DFT results

compound & symmetry & case & functional & remark & volume per atom [Å³ per atom] & lab value \\
\hline
zircon-type LuVO4 & - & +1.5% (001) biaxial strain & PET-MAD-S 1.6 (machine-learned potential) & - & 13.0 & unstrained LuVO4 (I41/amd): volume = 12.80 Å³/atom (298 K, diffraction) \\
C1 O2 & Pbcn & at a pressure of 0.5 GPa & LDA & - & 11.5 & C1 O2 (Pa-3) at ambient pressure: volume = 14.82 Å³/atom (150 K, diffraction) \\
ordered GaTe0.5Se0.5 & P3m1 & P3m1 ordered phase, 33% dissimilar pairs & HSE06+D3 & - & 27.9 & - \\
C13H12Cl2N2OZn & P-1 & at 2 GPa & r2SCAN+D3(BJ) & - & 9.9 & C13H12Cl2N2OZn (P-1) at ambient pressure: volume = 11.85 Å³/atom (293 K, diffraction) \\
Al4 Cu1 Ru1 & P4/mmm & +1.5% (001) biaxial strain & MACE-MPA-0 (machine-learned potential) & - & 16.9 & - \\
C4H4As8 & P2_1/c & - & SevenNet-l3i5+D3(BJ) (machine-learned potential) & doubtful: it relaxed to a cell whose proportions differ from the given one's by over 8% & 16.4 & - \\
As2 Mo1 Ni9 & P4/mmm & - & PBEsol & - & 11.3 & - \\
WCo3Si5 & I-4m2 & +0.8% biaxial strain in the (001) plane & GFN1-xTB (tight binding) & - & 14.5 & - \\